Simulation summary

## orthorhombic germanium monosulfide in Pnma, +3% (100) biaxial strain
PBE0 results
calculated minimum vertical band gap: 2.902 eV
experiment: unstrained GeS (Pnma): smallest direct gap = 1.59 eV (single crystal, 295 K, photoreflectance)

## Be2CrCo in Fm-3m
DFT-PBEsol results
total magnetic moment per atom: 0.65 μB per atom

## Al2BN3, 2D slab, both in-plane lattice constants changed by -2%
PET-MAD-S 1.6 (machine-learned potential) results
strain-induced change in total energy: 25.65 meV/atom
average in-plane stress (tensile positive): -5.934 N/m

## orthorhombic Al3Co in Imm2
DFT-PBEsol results
E_f: -0.24 eV atom⁻¹
experiment: Al3Co (phase not stated): formation enthalpy = -36.4 kcal/mol (298 K)